Simulation summary

Pt5Se6Te4 [P3m1, no. 156], under an applied pressure of 1 GPa by optB86b-vdW -> density of states within about 0.4 eV of the Fermi level 0.340 states/eV per atom
MoSiGe [P3212, no. 153], +0.75% biaxial strain parallel to (0001) by r2SCAN (remark: without LO-TO splitting) -> highest zone-center phonon frequency 357 cm-1
CuAg2SnTe4 [I-42m, no. 121] by HSE06 -> density of states within about 0.2 eV of the Fermi level 0.429 states/eV per atom
TiIrPt2 [P4/mmm, no. 123] by PBEsol+DMFT -> largest lasting moment of a d shell in the paramagnet 0.000 μB, largest instantaneous moment of a d shell 1.555 μB, mass enhancement of the quasiparticles 1.013
FePt2Zn [P4/mmm, no. 123] by r2SCAN+rVV10 (remark: doubtful: it includes the strain energy of another functional's geometry) -> formation energy -0.48 eV/atom
CsAuS3 [C2/c, no. 15] by LDA (remark: doubtful) -> mean electron effective mass 0.95 m_e
ZnTe [F-43m] by bond-order (force field) -> volume 27.4 Å³/atom; vs measured: volume = 28.08 Å³/atom (diffraction)
SrCu2 [Fd-3m, no. 227] by HSE06 -> theoretical band gap 0.00 eV
Cr2InB [P63/mmc, no. 194] by PBEsol+SOC -> density of states within about 0.2 eV of the Fermi level 0.920 states/eV per atom, largest spin moment on one atom 0.449 μB, largest orbital moment on one atom, in size 0.008 μB
Hf3TaO [Pm-3m, no. 221], +4.5% strain applied along the [110] axis by OFR2 -> density of states within about 0.2 eV of the Fermi level 0.535 states/eV per atom, energy relative to the unstrained cell 21.72 meV/atom, uniaxial stress, positive in tension 9.024 GPa
Li2ReCl6 [R-3, no. 148] by rVV10 -> net magnetic moment 0.33 μB/atom
Gd3ScO [Pm-3m, no. 221] by HISS (remark: not the ground state) -> lowest optical phonon at the zone centre (negative if imaginary) 97.99 cm⁻¹
LaYCo [Immm, no. 71], +1.6% strain applied along the [100] axis by optB88-vdW -> density of states within about 0.2 eV of the Fermi level 0.971 states/eV per atom
HfTi3Ru2Pt2Sb4 [C2, no. 5] by PBEsol -> volume 19.4 Å³/atom
Sr3Ga4 [Immm, no. 71] by HSE06 -> volume 29.4 Å³/atom
Cd3BeN2O [P4/mmm, no. 123], in the Ca3BeN2O lattice by r2SCAN -> density of states within about 0.2 eV of the Fermi level 0.090 states/eV per atom
Sr2RuGa [R3m], +0.75% biaxial strain in the (0001) plane by PBEsol -> volume 32.0 Å³/atom
InAl2N3 [I-4m2, no. 119], -1.5% strain applied along the [110] axis by r2SCAN -> mean transverse strain 0.549 %
Cs2ZnGeCl6 [Fm-3m, no. 225] by r2SCAN+SOC (remark: doubtful: the cell's symmetry or starting geometry may have kept it from a lower structure) -> hole mass (harmonic mean over directions) 0.664 m_e
Ba2MgO3 [P-3m1, no. 164] by PBEsol -> formation energy -2.38 eV/atom
HfSi3C4 [P-4m2, no. 115] by N12-SX -> theoretical smallest direct gap 1.636 eV
AuPd [P3m1] by r2SCAN -> volume 16.3 Å³/atom
TlInH2S2 [P-1] by r2SCAN+D3(BJ) -> mean electronic relative permittivity 4.907, long-wavelength refractive index (mean over directions) 2.215
Ta7In [Fm-3m, no. 225] by PBEsol (remark: doubtful: the average over energy may be far from the value at the Fermi level itself, and can even change the other way) -> density of states within about 0.2 eV of the Fermi level 1.156 states/eV per atom
Rb4H2O2BrCl [Pm] by r2SCAN -> mean distance from the Rb site to its first shell of neighbours 3.037 Å
Cs2NaLuI6 [Fm-3m, no. 225] by WC -> theoretical smallest direct gap 3.309 eV
FePb2 [Fmmm, no. 69] by r2SCAN -> volume 22.9 Å³/atom
Ni2Cu [P-3m1, no. 164] by mBEEF -> density of states within about 0.4 eV of the Fermi level 0.916 states/eV per atom, spin polarisation near the Fermi level -65.43 %, largest spin moment on one atom 0.717 μB
MgMnCr4Se8 [F-43m, no. 216] by HSE06 -> mean electron effective mass 0.51 m_e
GaY2Ag [Fm-3m, no. 225] by LDA -> formation energy -0.52 eV/atom
Ga4SnO8 [C2/m, no. 12] by MACE-MPA-0 (machine-learned potential) (remark: without LO-TO splitting) -> highest zone-center phonon frequency 708 cm-1
Ag2W3Mo3O16 [C2, no. 5] by r2SCAN -> volume 11.7 Å³/atom